crystal, symmetry, method, remark, result, expt.
monoclinic Nd₂GaIrO₆, P2₁/c, DFT-r2SCAN, 4f levels left out, calculated energy gap 1.99 eV, -
orthorhombic titanium monoboride(001), Pnma, DFT-r2SCAN, -, surface energy 3.05 J/m^2, -
PbBiMn2AlO8, Cm, r2SCAN+rVV10, -, volume 12.5 Å^3/atom, -
Au, P63/mmc, "r2SCAN+rVV10, quasi-harmonic to first order", -, average linear CTE at room temperature (r2SCAN) 14.1 ppm/°C; average linear thermal expansion coefficient from 300 to 1000 K calculated with r2SCAN 14.5 ppm/°C; mode-averaged Grüneisen parameter at room temperature calculated with the r²SCAN functional 1.74; constant-volume thermal pressure coefficient at room temperature from the r2SCAN functional 3.74 MPa/K, "Au (Fm-3m): linear thermal expansion coefficient = 14.1 10⁻⁶/K (293 K, selected literature value), Grüneisen parameter = 3"
trigonal Ba₂Mg₂Zn₂B₃As₄N₃, P321, DFT-r2SCAN, -, ΔHf -1.06 eV atom⁻¹, -
monoclinic SnIr₂TeS₂, P2₁, r2SCAN+rVV10, -, ΔHf -0.47 eV atom⁻¹, -
orthorhombic Ti₆TaPd₉, Fmmm, DFT-r2SCAN, -, K0 170 GPa, -
scheelite-type potassium perruthenate, -, DFT-r2SCAN, -, modulus of rigidity 12 GPa; Young modulus 31 GPa, -